zinc-blende GaSb (F-43m), (110) surface, 17.1 Å film by PBE0@PBE → calculated direct band gap 1.937 eV [observed: bulk GaSb (sphalerite, F-43m): band gap = 0.7 eV]
ordered In0.25Ga0.75Sb (P-43m) by DFT (PBE) (remark: doubtful) → G_VRH 17.38 GPa, modulus of elasticity (Hill average) 45.87 GPa, Γ-point frequency of the computational cell's topmost phonon branch 188.4 cm-1, VRH Poisson's ratio 0.320, Vickers hardness HV from an empirical formula 2.624 GPa, polycrystalline longitudinal sound velocity 3.510 km s⁻¹
zirconium orthogermanate (C2/m), (100) facet, 11.2 Å slab by DFT (PBEsol) → average nearest-neighbor distance 1.860 angstrom, vertical distance between the film's topmost and bottommost nuclei 9.622 angstrom, shortest nearest-neighbor distance 1.743 angstrom
MgAg (R-3m), neutral Ag vacancy, 32-atom cell, Mg-rich by DFT (PBEsol) → formation enthalpy 0.77 eV
ZrSiC2 (R3m), neutral silicon vacancy (V_Si), 64-atom supercell, referenced to the pure elements by DFT (PBEsol) → formation enthalpy 6.89 eV
Ga3InP2As2 (Fmm2) by PBE+D3(BJ) (remark: doubtful: it includes the strain energy of another functional's geometry) → mixing enthalpy with respect to P-4m2 In2PAs and P-4m2 Ga2PAs 9.311 meV/atom
indium metal (P63/mmc) by PBE+D3 → volume per atom 26.8 Å^3/atom [observed: In (I4/mmm): volume = 26.02 Å³/atom (diffraction)]
B3AlP4 (P-4m2), selenium substituting for phosphorus (Se_P) (next to 4 B), with 25% selenium by DFT (PBEsol) → cell length a 3.376 angstrom, lattice constant c 9.903 angstrom, average distance from the impurity site to the 4 nearest atoms 2.120 angstrom, per-atom volume change ΔV/V0 4.360 %
Al2NP (R-3m) by r2SCAN meta-GGA → density of states within about 0.4 eV of the Fermi energy 0.168 states/eV per atom
ordered In0.5Ga0.5Se (Cm), 2D sheet, 1-layer slab by HSE06@PBE (remark: doubtful) → conduction band minimum below the vacuum level 3.91 eV
Ti2AlC MAX phase (P63/mmc) by r2SCAN meta-GGA → density of states within about 0.4 eV of the Fermi energy 0.361 states/eV per atom
intermetallic Cu2Al3 (C2/m), (010) facet, 17.5 Å slab by r2SCAN meta-GGA (remark: doubtful: it includes the strain energy of another functional's geometry) → surface formation energy 1.17 J/m²